Calculated properties

crystal, space group, case, method, remark, result, experiment
tetragonal La2Rh4FeAs3, P-4m2, -, DFT-r2SCAN, -, transverse sound velocity v_t of the polycrystalline aggregate 2.550 km/s; Debye temperature derived from elastic moduli 323.2 K, -
tetragonal Pd12In3Sn, P4/mmm, on the lattice of Ag12In3Sn, DFT-HSE06, -, calculated bandgap energy 0.00 eV, -
hexagonal HfTiP, P-62m, -, PBEsol+SOC, -, density of states within about 0.2 eV of the Fermi energy 0.893 states/eV per atom, -
hexagonal CrAl5, P-62m, -, HSEsol, -, net magnetization 0.45 μ_B/atom, -
orthorhombic Na2CdGeS4, Pmn2_1, -, LAK, -, conduction-band effective mass 0.29 m0, -
trigonal In4Al2N3Sb3, P3m1, -, DFT-PBEsol, -, volume per atom 20.2 A^3/atom, -
monoclinic Cu2CdGeS3Se, Cm, -, PBEsol+D3(BJ), -, calculated minimum vertical band gap 0.254 eV, -
triclinic LiB3S5, P1, -, BLYP+D3(BJ), -, m_h* (harmonic average over directions) 1.758 m0, -
SnSeTe, -, "sheet, +3% biaxial strain in its plane", rev-vdW-DF2, -, work function φ 5.80 eV, -
Y2SeO6, I-42m, on the lattice of Y2SO6, DFT-PBEsol, doubtful: two programs disagree under PBEsol, m_h* (harmonic average over directions) 1.865 m0, -
tetragonal Li2MnCl4, I-42m, -, DFT-PBEsol, -, enthalpy of formation -1.49 eV/atom, -
C6H6F8O6, C2/c, at 2 GPa, rVV10, -, volume per atom 9.2 A^3/atom, "C6H6F8O6 (C2/c) at ambient pressure: volume = 11.06 Å³/atom (293 K, diffraction)"